At the PBEsol level, ScY₂Mg₃ in P4/mmm shows an E_form of -0.07 eV atom⁻¹. According to N12, MoTa₂ in P4/mmm has a theoretical bandgap energy of 0.00 eV. At the r2SCAN level, neutral V_N (next to 3 Al and 1 Ga) in AlGa₂N₂P in P3m1 (supercell of 24 atoms) shows a density of states within about 0.4 eV of the Fermi energy of 0.158 states/eV per atom. At the rMS-RPBEl level, neutral Oᵢ in Nb₂HfB₄ in Immm (35-atom cell, μ_i = μ_i(pure element)) (remark: doubtful: it includes the strain energy of another functional's geometry) shows an E_f of 0.62 eV. According to PET-MAD-S 1.6 (machine-learned potential), SnMg₃Se₄ (100) in I-42m (6.1 Å thick film) has a surface energy per unit area of 0.67 J/m². According to r2SCAN, neutral Zn_Bi in Bi₂ZnPd₉ in P4/mmm (24-atom cell, μ_i = μ_i(pure element)) has an E_f of 0.14 eV. When Y2O3 (Ia-3) is measured, the volume is 14.89 Å³/atom (diffraction). According to HSE06, Gd2S3-type Y₂O₃ has an atomic volume of 12.7 Å³ per atom. At the r2SCAN level, a neutral In-on-Ga antisite (site 1 of 5) in InGa5Sb6 in P3m1 (48-atom cell, from the pure elements) shows an E_f of 0.07 eV. According to r2SCAN, Fe_Ga in GaAuHf₄N₂ in P-6m2 (1/4 substitution) has an a of 3.227 Å, a unit cell dimension c of 13.86 Å, a mean distance between the dopant and its 12 nearest neighbours of 3.044 Å and a volume change per atom of -0.039 %. Experiment gives Rh3Ta (Pm-3m) a = 3.86 Å. According to r2SCAN, L12 Rh₃Ta in Pm-3m has an a of 3.869 Å, a crystallographic density D_x of 14.04 g/cm³, a mean nearest-neighbour distance of 2.736 Å and an average bond length from Ta to its 12 closest atoms of 2.736 Å. According to LDA, neutral V_Te (site 2 of 2) in Hf₃Se₄Te₂ in P3m1 (36-atom cell, μ_i = μ_i(pure element)) (remark: doubtful: it includes the strain energy of another functional's geometry) has an E_f of 3.43 eV. According to HSE06, CrMgRbBr₆ (11-20) in P312 (10.0 Å thick film) has a surface energy per unit area of 0.20 J/m². According to r²SCAN+D3(BJ), neutral V_Se (6-fold site) in Sb₃Se₄ in R-3m (supercell of 49 atoms) has a mean radial displacement of the defect's first coordination shell (positive outward) of -0.495 Å and a max. displacement of host atoms of 2.577 Å. At the PBEsol level, the (100) surface of Ag8As in I4/mmm (4.3 Å film) (remark: doubtful) shows a density of states within about 0.2 eV of the Fermi energy of 0.412 states/eV per atom. At the r2SCAN level, WCaO₄ in C2/c shows an a of 7.434 Å, a b of 11.36 Å and a unit cell dimension c of 5.258 Å. According to r²SCAN+D3(BJ)-ATM, Re_V in B2 RuV (1/16 substitution) has a density of states within about 0.4 eV of the Fermi energy of 1.196 states/eV per atom. According to HSE06, Ca_Nb in A15 PtNb₃ in Pm-3n (1/24 substitution) has a ΔE_sub of 1.90 eV. At the r2SCAN level, Zn₄CdS₂Te₃ in Cm shows an electron band mass of 0.14 mₑ. In the lab, Ga5P4As (alloy, F-43m) shows a band gap of 2.2 eV (300 K). According to vdW-DF3-opt2, Ga₅P₄As in I-4m2 has a theoretical bandgap energy of 1.28 eV. According to r2SCAN, Zn₉Ca₂Sr in C2/m has a density of states within about 0.4 eV of the Fermi energy of 0.393 states/eV per atom. According to SG4, SrSnO3 in Imma has an optical absorption threshold at 10 per micron of 3.194 eV, an optical reflectance for 589 nm light of 15.09 %, a refractive index at 589 nm of 2.271, an extinction coefficient at 589 nm of 0.002, a refractive index at 193 nm of 2.453 and an extinction coefficient at 193 nm of 0.757. According to MS-PBEl, neutral V_Te in TiNa₂TeO₆ in R3 (supercell of 40 atoms) has a total spin moment per cell of 5.999 μ_B and a largest atomic spin magnetic moment of 0.791 μ_B. At the mBEEF level, neutral Rh_W in Rh₇W in Fm-3m (in the rhodium-rich limit, using a cell of 32 atoms) (remark: doubtful: it includes the strain energy of another functional's geometry) shows an E_f of 0.15 eV. According to PBEsol, Mo₄W₃Ta₄ in C2/m has an atomic volume of 16.1 Å³ per atom.